compound; space group; case; experiment; theory; result
AlTi6O3; P63/mmc; (10-11) surface; -; DFT-PBEsol; surface energy per unit area 2.1 J m-2
Cs₂Cd₃S₄; Ccce, orthorhombic; -; -; r2SCAN+rVV10; mean atomic volume 29 A^3/atom
Ba₂SrO₃; Immm, orthorhombic; (110)-oriented surface; -; DFT-r2SCAN; surface energy per unit area 0.6 J m-2
enargite-type Cu₃PS₄; -; -; volume = 17.52 Å³/atom (diffraction); DFT-HSE06; mean atomic volume 18 A^3/atom
hexagonal BaTiO3; P63/mmc; (11-21) surface; -; DFT-r2SCAN; surface energy per unit area 1.3 J m-2
LiRh₃Cu₄In₈; Pm3̄m, cubic; -; -; DFT-r2SCAN; mean atomic volume 17 A^3/atom
Cs₂Ir₃Sb₃; P6₃/mcm, hexagonal; -; -; r2SCAN+rVV10; "shear modulus 24 GPa; modulus of elasticity 63 GPa"
ScTi₅N₄; Fddd, orthorhombic; -; -; DFT-PBEsol; formation energy per atom -1.7 eV atom⁻¹
PaW₂; Fd3̄m, cubic; -; -; DFT-r2SCAN; "shear modulus 26 GPa; modulus of elasticity 74 GPa"
LiNi₆In₁₃; I4̄m2, tetragonal; -; -; DFT-r2SCAN; "shear modulus 36 GPa; modulus of elasticity 95 GPa"
Zn₄Be₁₆Se₁₉; I4̄, tetragonal; -; -; r2SCAN+rVV10; magnetic moment per atom 0.0 μB per atom
Sr₈CuIn₁₄SbSe₁₆S₁₆; Pm, monoclinic; -; -; HSEsol; mean atomic volume 27 A^3/atom